Calculated properties

formula, symmetry, case, measured, method, result
nickelous oxide (NiO), "P63/mmc, hexagonal", -, "NiO (Fm-3m): shear modulus = 90.8 GPa (at 298 K, from the elastic constants), Young's modulus = 220 GPa (298 K, fully dense)", r2SCAN+rVV10, shear modulus 90 GPa; Young's modulus 238 GPa
NbCo, Pm-3m, -, -, r²SCAN, largest atomic moment 1.71 μB; magnetisation 0.74 T; size of the spin polarisation at Fermi level 25 %; lead of parallel spins over the best other order 56.5 meV per magnetic atom
ytterbium cobalt bismuth nitride Yb8CoBi3N3, "P4/mmm, tetragonal", -, -, r2SCAN+rVV10, largest atomic moment 1.69 μB; magnetisation 0.04 T; size of the spin polarisation at Fermi level 57 %; lead of parallel spins over the best other order -9 meV per magnetic atom
intermetallic YPt7Al4, "I4/mmm, tetragonal", -, -, r²SCAN, bulk modulus 191 GPa
manganese molybdenum fluoride Mn2MoF7, "C2, monoclinic", -, -, r²SCAN, largest atomic moment 4.21 μB; magnetisation 0.00 T; lead of parallel spins over the best other order -31 meV per magnetic atom
rock-salt rubidium fluoride, -, -, "shear modulus = 12.7 GPa (single crystal, Voigt-Reuss-Hill average of single-crystal constants), Young's modulus = 33.35 GPa (NaCl structure, polycrystal, 298 K, Voigt-Reuss-Hill average of single-crystal constants, from single-crystal elastic constants)", r²SCAN, shear modulus 14 GPa; Young's modulus 37 GPa
ruthenium indium antimonide Ru2InSb5, "Cc, monoclinic", -, -, r2SCAN+rVV10, net moment 0.00 μB per atom
HgInSbTe, "Cmmm, orthorhombic", (110) surface plane, -, r2SCAN+rVV10, surface energy 0.13 J/m²
GaNbTe3, P-3, -, -, r2SCAN+rVV10, net moment 0.00 μB per atom
copper nickel tungsten sulfide Cu2NiWS5, "Cmcm, orthorhombic", -, -, r2SCAN+rVV10, energy of formation -0.29 eV per atom
dimolybdenum trioxide (Mo2O3), "R-3c, rhombohedral", (0001) surface plane, -, r²SCAN, surface energy 3.29 J/m²
HfSe2S, "P21/m, monoclinic", (10-1) surface plane, -, r2SCAN+rVV10, surface energy 0.31 J/m²
Ni4Pd4Cu, I4/mmm, -, -, r²SCAN, net moment 0.47 μB per atom
Y10TiB16O3, P-3m1, -, -, r²SCAN, volume 12.1 Å³ per atom
Fe2Ni2Ir, P4/nmm, -, -, r²SCAN, calculated band gap 0.00 eV
magnesium zirconium tin oxide MgZr2SnO6, "Pc, monoclinic", -, -, r2SCAN+rVV10, volume 12.3 Å³ per atom